DFT results

## PtWSe4 (P3m1)
r2SCAN+rVV10 results
V/N: 21.8 Å³ per atom

## Cu2C (R-3m, #166)
r²SCAN results
V/N: 10.9 Å³ per atom

## Sr5CoP4 (Pnma, #62)
r²SCAN results
V/N: 26.6 Å³ per atom

## Na2CrTe2 (Pnnm, #58)
r²SCAN results
V/N: 30.5 Å³ per atom

## HfSnWSe6 (P1)
r2SCAN+rVV10 results
V/N: 24.8 Å³ per atom

## dimagnesium silicate (Mg2SiO4) (Fd-3m, #227)
r2SCAN+rVV10 results
V/N: 9.3 Å³ per atom
observed: volume 9.36 Å³/atom (diffraction)

## RhHfO2(BO3) (P2_1/c, #14)
r²SCAN results
V/N: 10.0 Å³ per atom

## FeCr2O4 (I41/amd)
r2SCAN+U results
V/N: 10.6 Å³ per atom
observed: FeCr2O4 (Fd-3m): volume 10.50 Å³/atom (diffraction)

## MnIrO3 (R-3)
r2SCAN+U results
V/N: 11.1 Å³ per atom

## V11Co3 (P6/mmm, #191)
r²SCAN results
V/N: 12.6 Å³ per atom

## zinc-blende beryllium telluride
r2SCAN+rVV10 results
V/N: 22.4 Å³ per atom

## MgMoF8 (P-1)
r2SCAN+rVV10 results
V/N: 12.4 Å³ per atom

## Ti2MnN (P63/mmc)
r²SCAN results
V/N: 13.1 Å³ per atom

## Zr2Ir5AlB2 (P4/mbm, #127)
r²SCAN results
V/N: 13.7 Å³ per atom

## SrCuMn2O5 (Pbcn)
r2SCAN+U results
V/N: 11.4 Å³ per atom

## PtIn2Se5 (R-3m, #166)
r2SCAN+rVV10 results
V/N: 23.4 Å³ per atom

## Ba2CuTe3 (P-1, #2)
r²SCAN results
V/N: 37.5 Å³ per atom

## ScInSe3 (P21/m)
r2SCAN+rVV10 results
V/N: 26.1 Å³ per atom

## SnMoN2 (Pbca)
r2SCAN+rVV10 results
V/N: 14.0 Å³ per atom

## AgCoBr3 (R3c, #161)
r2SCAN+rVV10 results
V/N: 23.6 Å³ per atom

## Y2Mn2Te5 (P-3, #147)
r2SCAN+rVV10 results
V/N: 32.6 Å³ per atom

## Nb3Mn3ZnSi2 (P-62m, #189)
r²SCAN results
V/N: 14.9 Å³ per atom

## ZrCo3Ge3 (R-3m)
r²SCAN results
V/N: 13.8 Å³ per atom

## La3ScO6 (Cmc2_1, #36), no spin
r2SCAN+U results
V/N: 16.3 Å³ per atom

## Ca3CuFe2O7 (Pmc21)
r2SCAN+U results
V/N: 12.0 Å³ per atom

## ZrNO4 (P-1, #2)
r2SCAN+rVV10 results
V/N: 12.0 Å³ per atom

## Ag3F8 (P2_1/c, #14)
r²SCAN results
V/N: 13.6 Å³ per atom
observed: volume 13.71 Å³/atom (diffraction)

## SrBiCoSbO6 (P21)
r2SCAN+U results
V/N: 12.9 Å³ per atom

## V5Te4 (C2/m)
r2SCAN+rVV10 results
V/N: 21.6 Å³ per atom

## Ti5N4 (I4/m, #87)
r²SCAN results
V/N: 10.5 Å³ per atom

## Hf3Co4Al (P4/mmm, #123)
r²SCAN results
V/N: 14.8 Å³ per atom

## ordered Sn0.375Ge0.625 (Pmn2_1, #31)
r²SCAN results
V/N: 27.2 Å³ per atom